{"compound": "NiFe", "space_group": "R-3m", "system": "+0.8% biaxial strain in the (0001) plane", "lab value": "unstrained NiFe (P4/mmm): volume 11.49 Å³/atom (diffraction)", "method": "EAM (force field)", "atomic volume [Å3/atom]": 10.7}
{"compound": "BaSc₂SnO₆", "space_group": "R32, #155", "method": "MACE-MPA-0 (machine-learned potential)", "atomic volume [Å3/atom]": 14.0}
{"compound": "HgGeSe2", "space_group": "Pmn21", "system": "+2.4% biaxial strain in the (001) plane", "method": "GGA-PBE", "remark": "doubtful: it relaxed to a cell whose proportions differ from the given one's by over 8%", "atomic volume [Å3/atom]": 27.4}
{"compound": "rhombohedral silver bismuth diselenide", "system": "+0.8% biaxial strain parallel to (101̄0)", "lab value": "unstrained AgBiSe2 (R-3m): volume 24.77 Å³/atom (diffraction)", "method": "PET-OMat-S (machine-learned potential)", "atomic volume [Å3/atom]": 25.4}
{"compound": "TaNbCN", "space_group": "R3m, #160", "system": "+1% biaxial strain parallel to (0001)", "method": "GGA-PBEsol", "atomic volume [Å3/atom]": 11.0}
{"compound": "Si", "space_group": "Pm-3m", "lab value": "Si (Fd-3m): volume 20.02 Å³/atom (diffraction)", "method": "GGA-PBE", "atomic volume [Å3/atom]": 16.2}
{"compound": "HfTiV₂O₈", "space_group": "Pm, #6", "system": "-2% biaxial strain parallel to (001)", "method": "PET-OMat-S (machine-learned potential)", "atomic volume [Å3/atom]": 17.4}
{"compound": "TaNb₃As₂Sb₂", "space_group": "Pmm2, #25", "method": "r²SCAN", "atomic volume [Å3/atom]": 19.4}
{"compound": "B1 lithium chloride", "system": "at 3 gigapascals", "lab value": "LiCl (Fm-3m) at ambient pressure: volume 17.00 Å³/atom (diffraction)", "method": "revPBE+D3(BJ)", "atomic volume [Å3/atom]": 14.6}
{"compound": "Ga₅AlN₆", "space_group": "R3, #146", "system": "-0.5% strain applied along the [0001] axis", "method": "PET-OMat-S (machine-learned potential)", "atomic volume [Å3/atom]": 11.5}
{"compound": "Co₂₁Cd₂B₆", "space_group": "Fm3̄m, #225", "method": "GGA-PBE", "atomic volume [Å3/atom]": 10.2}
{"compound": "Pd₂CuIn", "space_group": "P6̄m2, #187", "system": "at 4 gigapascals", "method": "GGA-PBEsol", "atomic volume [Å3/atom]": 15.1}
{"compound": "cubic perovskite calcium hafnium oxide", "method": "CHGNet 0.3.0 (machine-learned potential)", "atomic volume [Å3/atom]": 13.8}
{"compound": "SnGe₃Si₂N₈", "space_group": "Pm, #6", "method": "PET-OMat-S (machine-learned potential)", "atomic volume [Å3/atom]": 12.5}
{"compound": "ordered AlP₀.₅As₀.₅", "space_group": "P3m1, #156", "system": "+1.5% biaxial strain parallel to (0001)", "method": "GFN1-xTB (tight binding)", "atomic volume [Å3/atom]": 21.9}
{"compound": "Na2PtO3", "space_group": "Fddd", "system": "-3% biaxial strain in the (001) plane", "lab value": "unstrained Na2PtO3 (Fddd): volume 11.17 Å³/atom (diffraction)", "method": "GGA-PBE", "atomic volume [Å3/atom]": 11.1}
{"compound": "C (carbon)", "space_group": "R3̄m, #166", "system": "starting from R3̄m structure 1", "lab value": "C (Fd-3m): volume 5.67 Å³/atom (283 K, diffraction)", "method": "r2SCAN+rVV10", "atomic volume [Å3/atom]": 9.0}
{"compound": "ScInN2", "space_group": "R-3m", "system": "at 8 GPa", "method": "SevenNet-l3i5 (machine-learned potential)", "atomic volume [Å3/atom]": 11.8}
{"compound": "TaN (tantalum(III) nitride)", "space_group": "I4₁md, #109", "system": "+2% biaxial strain parallel to (001)", "lab value": "unstrained TaN (P6/mmm): volume 11.31 Å³/atom (diffraction)", "method": "r²SCAN", "atomic volume [Å3/atom]": 11.2}
{"compound": "HgCdSeTe", "space_group": "Pmm2, #25", "method": "GGA-PBEsol", "atomic volume [Å3/atom]": 31.5}
{"compound": "MnFeCo6", "space_group": "P4/mmm", "system": "at 6 GPa", "method": "GGA-PBEsol", "atomic volume [Å3/atom]": 10.0}
{"compound": "ordered Sn₀.₁₂₅Si₀.₈₇₅C", "space_group": "R3m, #160", "method": "r²SCAN", "atomic volume [Å3/atom]": 11.0}
{"compound": "GeHf₂O₆", "space_group": "C2, #5", "method": "MACE-MPA-0 (machine-learned potential)", "atomic volume [Å3/atom]": 17.4}
{"compound": "stage-1 rubidium graphite", "method": "GGA-PBE", "atomic volume [Å3/atom]": 13.7}
{"compound": "wurtzite zinc telluride", "lab value": "volume 27.59 Å³/atom (diffraction)", "method": "GGA-PBEsol", "atomic volume [Å3/atom]": 28.0}
{"compound": "ordered Sn₀.₂₅Ge₀.₇₅", "space_group": "R3m, #160", "system": "+2% biaxial strain parallel to (112̄0)", "method": "PET-MAD-S 1.6 (machine-learned potential)", "atomic volume [Å3/atom]": 26.8}
{"compound": "Hf₃Zr₂TiN₆", "space_group": "C2/m, #12", "method": "GGA-PBEsol", "atomic volume [Å3/atom]": 11.2}
{"compound": "Mo₆SnAs", "space_group": "Pm3̄, #200", "method": "PET-OMAD-S (machine-learned potential)", "atomic volume [Å3/atom]": 15.5}
{"compound": "CdTeMoO₆", "space_group": "P4̄2₁m, #113", "system": "+2.4% biaxial strain parallel to (001)", "lab value": "unstrained CdTeMoO6 (P-421m): volume 14.05 Å³/atom (diffraction)", "method": "PBE+D3(BJ)", "atomic volume [Å3/atom]": 14.6}
{"compound": "ordered Ga₀.₅Al₀.₅", "space_group": "P3̄m1, #164", "system": "+1.2% biaxial strain parallel to (0001)", "method": "GGA-PBE", "atomic volume [Å3/atom]": 18.0}
{"compound": "Al₃PAs₂", "space_group": "Imm2, #44", "method": "revPBE", "atomic volume [Å3/atom]": 23.2}
{"compound": "MgSc2C2", "space_group": "P-6m2", "method": "GGA-PBEsol", "atomic volume [Å3/atom]": 15.4}